{"formula": "CuKO", "sg": "No. 139", "xc": "LDA+U", "volume [Å3/atom]": 18.2, "experimental value": "volume = 19.82 Å³/atom (diffraction)"}
{"formula": "Sn3HfSe8", "sg": "No. 115", "case": "P = 4 GPa", "xc": "DFT (PBE)", "remark": "doubtful: the average over energy may be far from the value at the Fermi level itself, and can even change the other way", "DOS within ~0.4 eV of E_F [states/eV per atom]": 0.232}